Computed values

tetragonal ordered NpAs0.5P0.5 (space group #123) by PBEsol → theoretical density 12.43 g/cc, average nearest-neighbor distance 2.930 Å, mean As–neighbor distance (8 nearest neighbors) 2.930 Å, mean P–neighbor distance (8 nearest neighbors) 2.930 Å
tetragonal LaRhGa4SiGe (space group #99) by r2SCAN → theoretical density 6.923 g/cc, average nearest-neighbor distance 2.586 Å, unit cell dimension a 4.358 Å, unit-cell parameter c 7.846 Å, mean Si–neighbor distance (5 nearest neighbors) 2.525 Å, mean Ge–neighbor distance (5 nearest neighbors) 2.590 Å
Nb2VMoCr8 (space group P-4m2) by r2SCAN → theoretical density 7.893 g/cc, average nearest-neighbor distance 2.529 Å, mean V–neighbor distance (16 nearest neighbors) 2.843 Å, mean Mo–neighbor distance (16 nearest neighbors) 2.861 Å
Ag4TeSeS6 (space group P1) by HSE06 → theoretical density 4.829 g/cc, average nearest-neighbor distance 2.361 Å, unit cell dimension a 6.651 Å, lattice parameter b 6.697 Å, unit-cell parameter c 7.984 Å, mean Te–neighbor distance (3 nearest neighbors) 2.353 Å
triclinic Cu4Hg2Si2S4Te3Se (space group #1) by HSE06 → theoretical density 5.886 g/cc, average nearest-neighbor distance 2.332 Å, unit cell dimension a 6.806 Å, lattice parameter b 6.916 Å, unit-cell parameter c 8.173 Å, mean Se–neighbor distance (4 nearest neighbors) 2.513 Å
orthorhombic CuTaNbSb3 (space group #24) by r2SCAN → theoretical density 9.835 g/cc, average nearest-neighbor distance 2.791 Å, unit cell dimension a 5.322 Å, lattice parameter b 5.322 Å, unit-cell parameter c 16.76 Å, mean Nb–neighbor distance (9 nearest neighbors) 2.880 Å
Pd3Se4 (space group C2/m) by r2SCAN → theoretical density 7.642 g/cc, average nearest-neighbor distance 2.548 Å, unit cell dimension a 12.86 Å, lattice parameter b 3.833 Å, unit-cell parameter c 6.396 Å, conventional unit-cell parameter β 118.9 °
tetragonal ordered InP0.8Sb0.2 (space group #82) by r2SCAN → theoretical density 4.970 g/cc, average nearest-neighbor distance 2.584 Å, unit cell dimension a 9.528 Å, unit-cell parameter c 6.035 Å, mean P–neighbor distance (4 nearest neighbors) 2.570 Å
fergusonite LuNbO4 by HSE06 → theoretical density 7.697 g/cc, average nearest-neighbor distance 1.938 Å, unit cell dimension a 6.990 Å, lattice parameter b 10.87 Å, unit-cell parameter c 5.044 Å, conventional unit-cell parameter β 131.7 °; vs experiment: a = 6.981, b = 10.827, c = 5.041 Å (single crystal, single-crystal X-ray diffraction, on the paper's own axes)
orthorhombic BaSrSi3 (space group #38) by r2SCAN → theoretical density 3.926 g/cc, average nearest-neighbor distance 2.782 Å, unit cell dimension a 4.068 Å, lattice parameter b 4.936 Å, unit-cell parameter c 26.05 Å, mean Sr–neighbor distance (7 nearest neighbors) 3.371 Å
orthorhombic Nb5Ru3 (space group #65) by r2SCAN → theoretical density 9.838 g/cc, average nearest-neighbor distance 2.746 Å, unit cell dimension a 6.376 Å, lattice parameter b 9.011 Å, unit-cell parameter c 4.511 Å, mean Nb–neighbor distance (8 nearest neighbors) 2.761 Å
tetragonal MgAlGaSnAs4 (space group #82) by HSE06 → theoretical density 4.476 g/cc, average nearest-neighbor distance 2.504 Å, unit cell dimension a 5.842 Å, unit-cell parameter c 11.73 Å, mean Ga–neighbor distance (4 nearest neighbors) 2.482 Å, mean Al–neighbor distance (4 nearest neighbors) 2.475 Å
K3AgAu2As2 (space group C2/m) by HSE06 → theoretical density 5.615 g/cc, average nearest-neighbor distance 2.871 Å, unit cell dimension a 10.43 Å, lattice parameter b 6.296 Å, unit-cell parameter c 7.603 Å, conventional unit-cell parameter β 114.4 °
monoclinic Mg2HgZnSeS3 (space group #8) by PBEsol → theoretical density 4.399 g/cc, average nearest-neighbor distance 2.398 Å, unit cell dimension a 8.120 Å, lattice parameter b 8.099 Å, unit-cell parameter c 6.916 Å, conventional unit-cell parameter β 125.6 °
rhombohedral Pt3SO3 (space group #167) by r2SCAN → theoretical density 11.17 g/cc, average nearest-neighbor distance 2.028 Å, unit cell dimension a 8.395 Å, unit-cell parameter c 9.725 Å, mean O–neighbor distance (3 nearest neighbors) 2.022 Å, mean S–neighbor distance (3 nearest neighbors) 2.180 Å
orthorhombic MnCuFeGe3 (space group #74) by r2SCAN → theoretical density 7.130 g/cc, average nearest-neighbor distance 2.490 Å, unit cell dimension a 8.241 Å, lattice parameter b 8.821 Å, unit-cell parameter c 5.027 Å, mean Mn–neighbor distance (10 nearest neighbors) 2.533 Å
Be4HfZr (space group C2/m) by r2SCAN → theoretical density 6.340 g/cc, average nearest-neighbor distance 2.359 Å, mean Hf–neighbor distance (12 nearest neighbors) 2.709 Å, mean Zr–neighbor distance (12 nearest neighbors) 2.723 Å
cubic Ti4Ru8Sn3Ge (space group #221) by r2SCAN → theoretical density 9.912 g/cc, average nearest-neighbor distance 2.665 Å, unit cell dimension a 6.209 Å, mean Ge–neighbor distance (8 nearest neighbors) 2.641 Å, mean Sn–neighbor distance (8 nearest neighbors) 2.705 Å
rhombohedral In8NAs7 (space group #146) by r2SCAN → theoretical density 6.222 g/cc, average nearest-neighbor distance 2.494 Å, unit cell dimension a 10.31 Å, unit-cell parameter c 12.68 Å, average nearest-neighbor distance for indium atoms 2.424 Å
La2Al2PbGe3 (space group P3m1) by PBEsol → theoretical density 6.462 g/cc, average nearest-neighbor distance 2.727 Å, unit cell dimension a 4.432 Å, unit-cell parameter c 11.44 Å, mean Ge–neighbor distance (3 nearest neighbors) 2.647 Å, mean Pb–neighbor distance (3 nearest neighbors) 2.753 Å
B4AlSb3As2 (space group Imm2) by r2SCAN → theoretical density 5.359 g/cc, average nearest-neighbor distance 2.204 Å, unit cell dimension a 3.665 Å, lattice parameter b 19.02 Å, unit-cell parameter c 5.205 Å, mean Sb–neighbor distance (2 nearest neighbors) 2.295 Å
orthorhombic Zr3TiTa4Ge4 (space group #38) by r2SCAN → theoretical density 10.11 g/cc, average nearest-neighbor distance 2.755 Å, unit cell dimension a 5.454 Å, lattice parameter b 5.453 Å, unit-cell parameter c 14.76 Å, mean Ti–neighbor distance (5 nearest neighbors) 2.783 Å
triclinic Cu4Al4Te3SeS4 (space group #1) by r2SCAN → theoretical density 4.513 g/cc, average nearest-neighbor distance 2.370 Å, unit cell dimension a 5.630 Å, lattice parameter b 5.640 Å, unit-cell parameter c 11.03 Å, mean Se–neighbor distance (4 nearest neighbors) 2.419 Å
monoclinic Ni8Au3 (space group #12) by PBEsol → theoretical density 13.08 g/cc, average nearest-neighbor distance 2.464 Å, unit cell dimension a 8.077 Å, lattice parameter b 3.700 Å, unit-cell parameter c 9.343 Å, conventional unit-cell parameter β 105.4 °